DFT results

monoclinic Ge$_{3}$C in Cm, No. 8 / DFT-LDA / electronic density of states near the Fermi level (within about 0.2 eV) 0.101 states/eV per atom
tetragonal Sr$_{2}$BiNbO$_{6}$ in P4/mmm, No. 123 / GGA-PBE / volume 15.6 Å^3/atom
Hf2ZrSiSe8 in Cm / MACE-MPA-0 (machine-learned potential) / volume 27.6 Å^3/atom
Mn2ReCSn in P4/mmm, +0.5% biaxial strain in the (001) plane / SCAN / calculated band gap 0.00 eV
triclinic Zr$_{7}$P$_{4}$O$_{8}$ in P$\bar{1}$, No. 2 / r²SCAN / volume 16.2 Å^3/atom
rhombohedral lanthanum ferrite in R$\bar{3}$c, No. 167, ferromagnetically ordered / WC / net magnetic moment μ 0.70 μ_B/atom [expt.: LaFeO3 (orthorhombic perovskite, Pnma): saturation moment per atom 0.0088 μB (single crystal, in a saturating field, weak ferromagnetic moment of canted antiferromagnet, bulk)]
LaB6 in Pm-3m / GGA-PBEsol (remark: without LO-TO splitting) / top zone-centre optical mode 1294 cm^-1 [expt.: highest zone-centre phonon 1242 cm⁻¹ (A1g mode, Raman)]
Zr2Rh in I4/mcm / PBEsol+SOC / electronic density of states near the Fermi level (within about 0.2 eV) 1.376 states/eV per atom
Ge2SSe in Pmn21 / PET-OMat-S (machine-learned potential) (remark: doubtful: it includes the strain energy of another functional's geometry) / formation energy per atom -0.23 eV/atom
monoclinic GeSiSb$_{2}$O in Cc, No. 9, under uniaxial strain of -1% in the [001] direction / GGA-PBEsol / volume 23.2 Å^3/atom
antiperovskite Ni$_{3}$ZnN, using the Mn$_{3}$ZnN cell parameters / GGA-PBE / lowest zone-centre optic mode frequency (negative when imaginary) 140.7 cm^-1
rock-salt cadmium telluride / PBE+SOC / volume 28.3 Å^3/atom [expt.: CdTe (F-43m): volume 34.01 Å³/atom (diffraction)]
orthorhombic tantalum pentoxide in Pmmn, No. 59 / HSE06@PBE / calculated band gap 4.09 eV [expt.: Ta2O5 (phase not stated): band gap 4.0 eV (n-type)]
rhombohedral MgZnO$_{2}$ in R3m, No. 160, -2% isotropic strain within the (10$\bar{1}$0) plane / PET-MAD-S 1.6 (machine-learned potential) / strain energy 5.927 meV atom⁻¹ / average in-plane normal stress (+ tensile, − compressive) -3.973 GPa
ε-tantalum nitride in P$\bar{6}$2m, No. 189, under uniaxial strain of -1.6% in the [0001] direction / RPBE / electronic density of states near the Fermi level (within about 0.2 eV) 0.091 states/eV per atom
chalcopyrite copper indium diselenide, under uniaxial strain of +0.75% in the [110] direction / MACE-MPA-0 (machine-learned potential) / strain energy 0.230 meV atom⁻¹ / longitudinal stress in uniaxial tension (+) or compression (−) 0.387 GPa